Simulation summary

When hexagonal tungsten carbide [No. 187] is calculated with PBE+SOC, the N(E) within ~0.2 eV of E$_F$ is 0.151 states/eV per atom and the mean Fermi speed is 4.702 10⁵ m/s.
We ran PBE+D3(BJ) on trigonal VReS₂Se₂ [P3m1] (at the lattice parameters of MoReS₂Se₂) and found that its N(E) within ~0.4 eV of E$_F$ is 0.651 states/eV per atom, its spin polarization near the Fermi level is -8.09 % and its maximum spin magnetic moment on a single atom is 0.562 μ_B.
We ran PET-MAD-S 1.6 (machine-learned potential) on rhombohedral In$_5$P$_4$As [No. 160] and found that its mean atomic volume is 26 Å³/atom.
In the lab, NbRu (Pm-3m) shows a volume of 16.14 Å³/atom (diffraction). When B2 NbRu [No. 221] is calculated with optB88-vdW, the mean atomic volume is 16 Å³/atom.